According to PBEsol+DMFT, LuScTiCo₃ in C2/m has a largest screened d-shell local moment in the paramagnetic phase of 0.313 μB, a largest instantaneous d-shell moment m_inst of 1.606 μB and a quasiparticle mass renormalization of 1.530. At the GGA-PBEsol level, BiTeS in C2/m shows an E_form of -0.22 eV atom⁻¹. According to r²SCAN, TaHf2W3 in P4/mmm (on the lattice of TaNb2W3) has an average nearest-neighbour interatomic distance of 2.777 Å and an avg. NN distance at the Hf site (8 neighbors) of 2.817 Å. According to HISS+SOC, ScHfZr₂ in P4/mmm has a mean atomic volume of 23.7 Å³/atom. According to r²SCAN+D3(BJ), 3R-WS₂ (-0.5% [112̄0] uniaxial strain) has a lowest zone-center optical phonon frequency (negative if imaginary) of 299.8 cm⁻¹, a directionally averaged lattice thermal conductivity κL at 300 K of 131.7 W/(m K), a lattice contribution to the thermal conductivity normal to the c axis at 300 K of 195.8 W/(m K), a lattice thermal conductivity κL along c at 300 K of 3.449 W/(m K) and an isotropic average of the lattice thermal conductivity tensor at 300 K in the absence of isotopic disorder of 180.4 W/(m K). As measured, unstrained WS2 (P63/mmc) has a thermal conductivity of 53 W/(m K) (bilayer), a thermal conductivity of 124 W/(m K) (in the basal plane, 295 K) and a thermal conductivity of 2.9 W/(m K) (along c, 295 K, frequency-domain thermoreflectance). At the HISS level, Cu2MnGeS4 in I-4 shows a calculated bandgap of 2.82 eV. Experimentally, Cu2MnGeS4 (orthorhombic wurtz-stannite, Pmn21) has a band gap of 2.21 eV (powder, diffuse reflectance UV-vis-NIR). According to r²SCAN+rVV10, 3R graphite (C) (+1% [112̄0] uniaxial strain) has a total energy per atom referenced to zero strain of 2.882 meV/atom and a σ (uniaxial, tension positive) of 10.50 GPa. According to GGA-PBEsol, BaPtF₆ in R3̄m has a mean atomic volume of 14.5 Å³/atom. According to GGA-PBEsol, LaTiP2 in R-3m (on the lattice of LaScP2) has a calculated bandgap of 0.00 eV. At the AM05 level, Pt₂AsTe in P6̄m2 shows a mean atomic volume of 19.6 Å³/atom. At the HSE level, Hf₂PdAg in P4/mmm (remark: doubtful) shows a density of states N(E) averaged over approximately EF ± 0.2 eV of 0.832 states/eV per atom and a mean magnitude of the group velocity on the Fermi surface of 4.146 10⁵ m/s. At the r²SCAN level, LaAg₂Au₂In in Imm2 (remark: doubtful: the cell and its end members may not have kept one structure) shows an enthalpy of mixing ΔH_mix from the F4̄3m end members LaAg₄In and LaAu₄In of -32.91 meV/atom.